Computed values

Within GW (G0W0@r²SCAN), ordered Cs0.5Rb0.5O (space group Pmmn, no. 59) is found to have a calculated E_gap of 4.04 eV.
cubic perovskite BaSiO3 (space group Pm-3m) was studied in HSE06, where its calculated minimum direct band gap equals 3.26 eV.
NiAs-type PtBi (space group P63/mmc, no. 194) was studied in r²SCAN+rVV10, where its atomic volume equals 22.7 Å³/atom. In the lab, PtBi (P63/mmc) shows a volume of 22.13 Å³/atom (diffraction).
Within r2SCAN, Li2Pt2B (space group Pbam, no. 55) is found to have a formation energy of -0.64 eV atom⁻¹.